OFR2 predicts that MnRu2As in Fm-3m has a total magnetic moment per atom of 0.98 Bohr magnetons per atom.

LDA gives SnTiGe2Te2 in P4mm (+1.2% uniaxial strain along [001]) a DOS near E$_F$ (about ±0.2 eV) of 0.440 states/eV per atom, a ΔE vs. the undeformed cell of 0.657 meV/atom and a tension-positive uniaxial stress of 0.753 GPa.

HSE06 gives In$_6$N$_5$P in P31m a calculated direct band gap of 0.595 eV and a harmonic mean of the directional hole effective masses of 0.190 m₀.

DD-PBE0 predicts that Cs$_3$Fr$_2$H$_6$Rb in Cm has a calculated energy gap of 4.41 eV.

r2SCAN gives FeAs2 in Pnnm a minimum optical phonon frequency ω$_{min}$ at the Γ point (imaginary modes negative) of 134.8 1/cm.

LDA gives Ca$_3$Ge$_4$Sr in Cm (under uniaxial strain of +2% in the [100] direction) a DOS near E$_F$ (about ±0.2 eV) of 0.426 states/eV per atom.

r2SCAN+D3(BJ) gives Al4P3As in R3m (-1.5% biaxial strain in the (0001) plane) a calculated energy gap of 1.50 eV.

HSE06 predicts that CoIr$_7$ in Fm$\bar{3}$m has an elastic stiffness c44 of 267.7 GPa, a maximum local spin moment of 2.428 μ_B, a Poisson's ratio ν$_H$ in the Hill approximation of 0.238, a polycrystalline longitudinal sound velocity of 5.548 km s⁻¹, a transverse wave speed c$_T$ in a polycrystalline solid of 3.252 km s⁻¹ and a Θ$_D$ (elastic) of 446.9 K.

vdW-DF-cx predicts that C$_2$Ta$_2$Ti in Immm has a DOS near E$_F$ (about ±0.4 eV) of 0.483 states/eV per atom.

WC predicts that Ge$_2$O$_8$TiZr in Immm (remark: doubtful: it includes the strain energy of another functional's geometry) has an E$_f$ of -2.45 eV/atom.

r2SCAN predicts that m-HfO$_2$ (under uniaxial strain of -3.6% in the [100] direction) has an atomic volume of 11.2 Å³ per atom. Measurements on unstrained HfO2 (P21/c) find a volume of 11.53 Å³/atom (diffraction).

r2SCAN predicts that AgO$_2$Sr in C2/m (remark: without LO-TO splitting) has a highest Γ-point phonon frequency of 515 1/cm.

PBEsol predicts that CuIr$_2$Ru in P4/mmm has a compression modulus of 304 GPa.

PBEsol predicts that Li2O in P42/mnm (+2% biaxial strain in the (001) plane) (remark: doubtful) has an orientation-averaged phonon thermal conductivity at 300 K of 18.73 W/(m K) and a directionally averaged lattice thermal conductivity at 300 K without isotope scattering of 19.39 W/(m K).

r2SCAN gives GeMg$_2$Pd$_2$Sn$_3$Sr$_2$ in C2 a mean nearest-neighbour (NN) distance of germanium for a coordination number of 5 of 2.632 Å and a mean nearest-neighbour (NN) distance of tin for a coordination number of 5 of 2.799 Å.

r2SCAN+D3(BJ)-ATM predicts that AgAsKRb in P2$_1$/m (remark: without LO-TO splitting) has a highest Γ-point phonon frequency of 225 1/cm.